First-principles data

GaAl4P4As in R3m | PET-OMat-S (machine-learned potential) | volume: 21.4 Å³ per atom
CaPdCuP2 in I-4m2 | PET-OMat-S (machine-learned potential) | volume: 16.4 Å³ per atom
MgRh5 in R32, at a pressure of 6 GPa | SCAN+rVV10 | volume: 13.4 Å³ per atom
YSc2Al6 in P6/mmm | LDA | volume: 18.3 Å³ per atom
Sc4AsS4 in I4/m | PBEsol | volume: 19.4 Å³ per atom
MgZn3S2Se2 in Pm | SCAN+rVV10 | volume: 21.5 Å³ per atom
ScCuS2 in P3m1 | r2SCAN | volume: 18.1 Å³ per atom; vs experimental value: volume = 18.40 Å³/atom (diffraction)
Nb2Ni3Co in R-3m | PBEsol | volume: 12.5 Å³ per atom
LaEu3Fe4C4 in I4mm | PBEsol | volume: 15.9 Å³ per atom
Y2PdAg in Fm-3m | vdW-DF2 | volume: 24.4 Å³ per atom
CoMn7 in Fm-3m | PBEsol | volume: 10.3 Å³ per atom
Zr5NbC2N4 in P-6m2 | r2SCAN+SOC | volume: 12.1 Å³ per atom
KNaSb2O4 in C2 | r2SCAN | volume: 18.2 Å³ per atom
Ca2InGaN2 in P4mm | HSE06 | volume: 17.1 Å³ per atom
Al4PAs2Sb in R3m, at a pressure of 6 GPa | LDA | volume: 21.8 Å³ per atom
barium monoxide in F-43m | r2SCAN+D3(BJ)-ATM | volume: 25.8 Å³ per atom